Calculated properties

| Formula | Space group | Case | lab value | Theory | Result |
|---|---|---|---|---|---|
| monoclinic hafnium triselenide | P21/m | -0.75% strain applied along the [010] axis | unstrained HfSe3 (P21/m): band gap 1.02 eV | HSE06+D3 | theoretical Eg 0.95 eV |
| trigonal HfSnS2Te2 | P-3m1 | +1% (0001) biaxial strain | - | r2SCAN+D3(BJ) | average DOS within approximately ±0.2 eV of the Fermi level 0.159 states/eV per atom; average in-plane stress (σxx + σyy)/2 (tensile > 0) 1.160 GPa |
| rhombohedral Sb4Al3PAs6 | R3m | - | - | r2SCAN+D3(BJ) | average DOS within approximately ±0.4 eV of the Fermi level 0.112 states/eV per atom |
| tetragonal Pd3NiAu2 | P4/mmm | with the lattice vectors of Pd3NiCu2 | - | MS0 | magnetic moment 0.25 μ_B/atom |